GGA-PBEsol gives Cs2UO4 in #65 (uniaxial strain ∥ [100]: +3%, transverse dimensions constant) a calculated smallest direct gap of 2.079 eV. HSE06 predicts that InGaZnO4 in #160 (+1% biaxial strain parallel to (10-10)) has a calculated smallest direct gap of 2.908 eV, an energy relative to the unstrained cell of 1.847 meV/atom and a mean in-plane stress, positive in tension of 2.576 GPa. When unstrained InGaZnO4 (R-3m) is measured, the band gap is 3.5 eV (single crystal). HSE06@PBE predicts that SnC in P63mc has a calculated smallest direct gap of 1.587 eV. HSEsol gives C2H6Cl2SO in P21 a calculated smallest direct gap of 3.817 eV. HSE06 predicts that CsRbLi2SiO4 in #2 has a calculated smallest direct gap of 6.008 eV. r²SCAN predicts that Bi3SbSe2Te4 in #6 (-1% biaxial strain parallel to (010)) has a calculated smallest direct gap of 0.344 eV. GGA-PBEsol gives Hf3ZrO8 in Amm2 a calculated smallest direct gap of 4.448 eV. r²SCAN gives Al5As3Se3 in #25 (under 2 GPa) a calculated smallest direct gap of 1.569 eV. GW (G₀W₀@HSE06) predicts that AuCuBrI in #156 has a calculated smallest direct gap of 1.379 eV. r2SCANh gives RuIn3 in #136 a calculated smallest direct gap of 1.239 eV. HSE06 gives Li2HgSiS2Se2 in #42 a calculated smallest direct gap of 2.552 eV. GGA-PBEsol gives La4ScGa3O12 in P-1 a calculated smallest direct gap of 4.395 eV. HSE06 gives Ba4Cu2S5O in #12 a calculated smallest direct gap of 0.794 eV. HSE12s gives CsKInBi in R3m (at 1.5 GPa) a calculated smallest direct gap of 1.016 eV. RS-DDH gives C16H10ZnN4O2 in #2 (uniaxial [100] strain of -1.2%) a calculated smallest direct gap of 4.602 eV. HSE06 gives HfO2 in #29 ([010]–[001] shear strain: +2.25%) a calculated smallest direct gap of 6.347 eV, an energy relative to the unstrained cell of 1.750 meV/atom and a shear stress of 2.251 GPa. In experiments on unstrained HfO2 (phase not stated), the smallest direct gap is 5.9 eV. rMGGAC predicts that cubic CaSiO3 perovskite in Pm-3m (-1.5% uniaxial strain along [001]) (remark: doubtful: the run may have ended in a false, metastable or unconverged electronic or spin state) has a calculated smallest direct gap of 6.459 eV. PBE0 predicts that As2S7 in #2 has a calculated smallest direct gap of 2.839 eV. HSE06+D3(BJ) predicts that C2F6O in P21/m has a calculated smallest direct gap of 6.274 eV. TASK gives wolframite-type ScNbO4 in P2/c a calculated smallest direct gap of 4.483 eV. In experiments on ScNbO4 (P2/c), the band gap is 4.8 eV (monoclinic wolframite-type, powder, UV-vis diffuse reflectance). CAM-B3LYP predicts that MgHg2S3 in #9 (uniaxial strain ∥ [010]: +2.4%, transverse dimensions constant) has a calculated smallest direct gap of 4.070 eV. M08-SO predicts that CdHfSi2O7 in #5 has a calculated smallest direct gap of 8.571 eV and a median energy of the optical transitions of 16.02 eV. r2SCAN+D3(BJ) gives InGa2TeSe2 in #156 (+1% biaxial strain parallel to (0001)) a calculated smallest direct gap of 0.367 eV. GGA-PBEsol gives Zn6SSeTe4 in Cm a calculated smallest direct gap of 1.090 eV. r2SCAN+D3(BJ) predicts that C2HgN2Se2 in #14 (uniaxial [010] strain of -1%) has a calculated smallest direct gap of 2.557 eV. HSE06 predicts that Na2GaH5 in P4/mmm has a calculated smallest direct gap of 1.691 eV and a hole mass (harmonic mean over directions) of 0.731 m_e. HSE06+D3 predicts that CO2 in #205 has a calculated smallest direct gap of 8.564 eV. TASK predicts that C2P2O6S2 in #15 (under 6 GPa) has a calculated smallest direct gap of 2.211 eV. LDA predicts that Rb2Si2Se5 in C2/c (-3.6% biaxial strain in the (001) plane, other dimensions held) has a calculated smallest direct gap of 2.248 eV. MN12-SX gives GaS in #166 (-2% biaxial strain parallel to (10-10)) a calculated smallest direct gap of 2.709 eV. In experiments on GaS (3-layer polytype, R-3m), the band gap is 2.55 eV (film, room-temperature photoluminescence). rSCAN predicts that YCoZn4 in #216 (under 5 GPa) has a calculated smallest direct gap of 0.802 eV. rVV10 gives C6H12N3OP in #160 (under 2 GPa) a calculated smallest direct gap of 3.984 eV.